First-principles data

- BaCo2Si2 (barium cobalt silicide) [No. 139]: HSE06 (remark: doubtful: it includes the strain energy of another functional's geometry) ΔH_f -0.3 eV per atom
- La2Cr4Si3GeC2 [I4mm]: MACE-MPA-0 (machine-learned potential) ΔH_f -0.4 eV per atom
- Y-Sc-Rh-Pd compound Y5ScRh3Pd3 [No. 44]: r2SCAN+D3(BJ) (remark: doubtful: it includes the strain energy of another functional's geometry) ΔH_f -0.9 eV per atom
- Sr3CaRu2O9 [P21/c]: MACE-MPA-0 (machine-learned potential) (remark: not the ground state) ΔH_f -2.2 eV per atom
- BeAg2SiTe4 [No. 82]: PBEsol ΔH_f -0.1 eV per atom
- Mn3Cr2Fe3Co3Si5 [R3m]: PBEsol (remark: doubtful) ΔH_f -0.4 eV per atom
- Hf2Ti2SnS10 (hafnium titanium tin sulfide) [No. 12]: HSE06+D3(BJ) (remark: doubtful: it includes the strain energy of another functional's geometry) ΔH_f -1.5 eV per atom
- ordered Mg0.5Zn0.5Zr2 [No. 123]: SCAN+rVV10 (remark: doubtful: it includes the strain energy of another functional's geometry) ΔH_f -0.1 eV per atom
- Pd-Ag-Cu-In compound Pd3AgCu4In4 [No. 156]: AM05 (remark: doubtful: it includes the strain energy of another functional's geometry) ΔH_f -0.2 eV per atom
- Bi4Sb2S2Te7 [No. 1], atomically thin sheet, 1L: rVV10 ΔH_f -0.2 eV per atom
- Ti-Al compound Ti3Al7 [No. 12]: r2SCAN ΔH_f -0.5 eV per atom
- La8Sb2SeS5 [No. 69]: r2SCAN ΔH_f -2.1 eV per atom
- Cs2SrSn2Se4 [C2/m]: r2SCAN+D3(BJ)-ATM ΔH_f -1.3 eV per atom
- Mg2Ag2BiSb (magnesium silver bismuth antimonide) [No. 74]: HSE06 (remark: doubtful: it includes the strain energy of another functional's geometry) ΔH_f -0.2 eV per atom
- WSi [P4/nmm]: rev-vdW-DF2 (remark: doubtful: it includes the strain energy of another functional's geometry) ΔH_f -0.2 eV per atom
- Al2W5 [R-3m]: HSE06 ΔH_f 0.1 eV per atom
- Ir-Pd-Sn compound Ir2PdSn4 [No. 166]: SevenNet-l3i5 (machine-learned potential) ΔH_f -0.3 eV per atom
- TaSiP [No. 129]: r2SCAN+SOC ΔH_f -0.7 eV per atom
- Hf2ZrS4Se2 [No. 5]: rVV10 ΔH_f -1.6 eV per atom
- BaSrCd2Sb2Br2 [P2/m]: PET-MAD-S 1.6 (machine-learned potential) ΔH_f -1.4 eV per atom
- Co3Cu2Al2 [R3m]: N12 (remark: doubtful: it includes the strain energy of another functional's geometry) ΔH_f 0.1 eV per atom
- TaCo6Si6 (tantalum cobalt silicide) [No. 191]: PET-OMat-S (machine-learned potential) ΔH_f -0.5 eV per atom
- Ti-Mo-Ni compound Ti4MoNi [No. 123]: HSE06 (remark: doubtful: it includes the strain energy of another functional's geometry) ΔH_f -0.1 eV per atom
- PbZnTe2 [R3m]: N12 (remark: doubtful: it includes the strain energy of another functional's geometry) ΔH_f -0.2 eV per atom
- Hf-Ti-Co-Au compound Hf7TiCo4Au4 [No. 8]: r2SCAN ΔH_f -0.4 eV per atom
- RbNaPb2SbAs [Cm]: HSE06 ΔH_f -0.3 eV per atom
- NbV3Te8 [R-3m], sheet, 1 layer: rVV10 ΔH_f -0.2 eV per atom
- RbIO2F2 [No. 29]: HSE06 ΔH_f -1.4 eV per atom [experimental value: formation enthalpy -875.3 kJ/mol (298 K, solution calorimetry)]
- SnPtTa4S12 (tin platinum tantalum sulfide) [No. 2]: SOGGA (remark: doubtful: it includes the strain energy of another functional's geometry) ΔH_f -0.9 eV per atom
- W2O3I4 [No. 12]: rev-vdW-DF2 ΔH_f -1.3 eV per atom
- MnHgTe2 (manganese mercury telluride) [No. 166]: BEEF-vdW (remark: doubtful: it includes the strain energy of another functional's geometry) ΔH_f -0.1 eV per atom
- RhCu2Al3 [P-3m1]: SOGGA (remark: doubtful: it includes the strain energy of another functional's geometry) ΔH_f -0.5 eV per atom